{"formula": "InGaN₂", "sg": "Pmc2₁, #26", "case": "neutral vacancy on the indium sublattice, 32-atom host supercell", "xc": "PBEsol", "total spin moment per cell [Bohr magnetons]": 3, "largest single-site spin moment (m_max) [Bohr magnetons]": 0.425}
{"formula": "WMo2", "sg": "Fmmm", "case": "(001) surface, 6.7 Å film", "xc": "PW91", "electron work function [eV]": 4.28}
{"formula": "elemental lithium", "sg": "Cmcm, #63", "xc": "PBEsol", "density of states within about 0.4 eV of the Fermi energy [states/eV per atom]": 0.469, "intraband plasma frequency ωp (isotropic average) [eV]": 6.481, "direction-averaged resistivity scaling figure of merit (ρ0λ) [10⁻¹⁶ Ω m²]": 9.778, "measured": "Li (Im-3m): plasma energy 6.4 eV (Drude fit to optical data)"}
{"formula": "L12 AuCu₃(1 1 1)", "sg": "Pm3̄m, #221", "case": "8.7 Å thick", "xc": "PBE+D3(BJ)", "calculated Eg [eV]": 0.00, "measured": "bulk AuCu3 (Pm-3m): band gap 0 eV (a metal, no gap)"}
{"formula": "SnIn", "sg": "C2/m, #12", "xc": "PET-OMAD-S (machine-learned potential)", "V/N [Å³/atom]": 26.0}
{"formula": "GaTeCl", "sg": "Pnnm", "case": "sheet, 1 layer", "xc": "PET-MAD-S 1.6+D3(BJ) (machine-learned potential)", "cleavage energy Ecl [J/m2]": 0.23}
{"formula": "As₄S₃Se₃", "case": "neutral arsenic antisite on the sulfur site (site 2 of 3) in a sheet, 30-atom host supercell", "xc": "PBE+D3(BJ)", "remark": "doubtful", "electron work function [eV]": 5.15}
{"formula": "B2 CoFe", "sg": "Pm-3m", "case": "(110) surface, 12.1 Å film", "xc": "revPBE", "electron work function [eV]": 4.39}
{"formula": "Si₃GeSn₂(0 1 0)", "sg": "Cm, #8", "case": "hydrogen-terminated film, 6.2 Å thick", "xc": "PBE", "slab thickness between the outermost non-H nuclei [Å]": 4.347, "shortest distance between non-H atoms [Å]": 2.362}
{"formula": "TaCu(101̄0)", "sg": "R3̄m, #166", "case": "6.5 Å thick", "xc": "PBE", "electron work function [eV]": 4.38}
{"formula": "ZrPtS₂Se₂", "sg": "Pm, #6", "xc": "GLLB-SC", "hole effective mass (harmonic mean over directions) [m₀]": 0.613}
{"formula": "Al4P3As", "sg": "I-42m", "case": "C substituting for As, under -0.5% of biaxial strain in the (001) plane, 1 in 4", "xc": "PBEsol", "lattice parameter along the a axis [Å]": 5.495, "unit cell dimension c [Å]": 10.80, "mean dopant-site bond length (CN = 4) [Å]": 2.006, "relative variation of the volume per atom [%]": -2.622}